| formula | space group | theory | result |
|---|---|---|---|
| KMnS2 | Pnma | DFT (r2SCAN) | largest atomic magnetic moment 3.54 Bohr magnetons; magnetisation μ0M 0.00 T; energy gain of the FM state over the most stable alternative spin configuration -98 meV per magnetic atom |
| trigonal Y₃O₂ | P-3m1, trigonal | DFT (r2SCAN) | largest atomic magnetic moment 0.36 Bohr magnetons; magnetisation μ0M 0.00 T; spin polarization ratio at the Fermi energy (absolute value) 0.00 %; energy gain of the FM state over the most stable alternative spin configuration -5 meV per magnetic atom |
| tetragonal NiPd₂Pt₂(103) surface | P4/mmm, tetragonal | DFT (r2SCAN) | surface energy σ 1.85 J m⁻² |
| CdI2-type SiS₂ | - | optB86b-vdW | theoretical bandgap energy 1.34 eV |
| orthorhombic Rb₂BiNbO₆ | Amm2, orthorhombic | DFT (r2SCAN) | volume per atom 14.5 Å3/atom |
| monoclinic Ta₈SeS | C2/m, monoclinic | DFT (r2SCAN) | volume per atom 18.1 Å3/atom |
| orthorhombic ZnSiO₃ | Cmme, orthorhombic | a hybrid's calculation of manganese's light (HSE06 ΔSCF on r²SCAN+U's structure, scaled to measurement) | Mn²⁺ emission energy 2.05 eV |
| Rh3Pd5Zn6Te | Pmm2 | DFT (r2SCAN) | mass per unit volume 10.14 g/cc; atomization energy per atom 3.67 eV/atom; DOS(EF) 0.262 per eV per atom |